## rhombohedral La2Au4HgGe (R-3m)
DFT-PBEsol results
lattice constant a: 5.024 Å
lattice constant c: 24.07 Å
density: 12.68 g/cm³
mean distance to the nearest neighbour: 2.953 Å

## rhombohedral ordered Cd0.2Zn0.8S0.8Se0.2 (R3m), shear strain of +6.75% between the [1-100] and [0001] directions
DFT-PBEsol results
hole mass (harmonic mean over directions): 0.364 m_e

## antifluorite lithium telluride, -4.5% uniaxial strain parallel to [001]
DFT-PBE results
static permittivity: 8.5

## orthorhombic TiPbCSn (Pmm2)
DFT-PBEsol results
energy of formation: 0.90 eV/atom

## Ta3VO10 (Amm2), +2.25% biaxial strain in the (100) plane, other dimensions held
DFT-PBE results
mean distance to the nearest neighbour: 1.838 Å
shortest distance from V to its first shell of neighbours: 1.735 Å
longest distance from V to its first shell of neighbours: 2.009 Å

## monoclinic Ta3Si3C5 (Cm)
PET-OMat-S (machine-learned potential) results
bulk modulus: 220 GPa

## ZrCo6Ge3Si3 (P-6m2), -0.8% uniaxial strain along [1-100]
DFT (LDA) results
density of states within about 0.4 eV of the Fermi level: 0.663 states/eV per atom
energy relative to the unstrained cell: 0.760 meV/atom
uniaxial stress, positive in tension: -2.554 GPa

## tetragonal Na4PtO4 (I4/m)
MACE-MPA-0 (machine-learned potential) results
remark: without LO-TO splitting
top optical phonon: 589 cm-1

## InSb3Se4Te2, sheet
DFT-PBEsol results
remark: doubtful
ionization energy: 5.38 eV

## monoclinic ordered Ge0.125Si0.875 (Pm)
Tersoff (force field) results
remark: without LO-TO splitting
top optical phonon: 530 cm-1

## GeSi3O8 (C2), -3% uniaxial strain along [001], other dimensions held
B3LYP results
calculated smallest direct gap: 6.939 eV

## cubic La2MnCoO6
DFT-PBE results
remark: doubtful
net moment: 0.60 μB/atom
experiment: La2MnCoO6 (P21/c): saturation moment per atom = 0.568 μB (powder, 5 K, vibrating-sample magnetometry at 5 T)

## tetragonal stannic oxide (SnO2) (P42/nmc)
SevenNet-0 (machine-learned potential) results
volume: 12.0 Å³/atom
experiment: SnO2 (P42/mnm): volume = 11.91 Å³/atom (diffraction)

## monoclinic ordered W0.75Mo0.25SeTe0.75S0.25 (Pm)
PBE+D3(BJ) results
remark: doubtful
mean electron mass: 0.46 m_e

## tetragonal W3Ge2Si4 (I4/mmm), (001) biaxial strain, ε = +0.75%
DFT-PBEsol results
volume: 14.1 Å³/atom

## columbite titania
DFT-PBEsol results
density: 4.360 g/cm³
mean distance to the nearest neighbour: 1.867 Å
lattice constant a: 4.538 Å
lattice constant b: 5.495 Å
lattice constant c: 4.879 Å
mean distance from the Ti site to its 7 nearest neighbours: 2.129 Å
experiment: density = 4.37 g/cm³ (srilankite), a = 4.531, b = 5.501, c = 4.906 Å (powder, on the paper's own axes)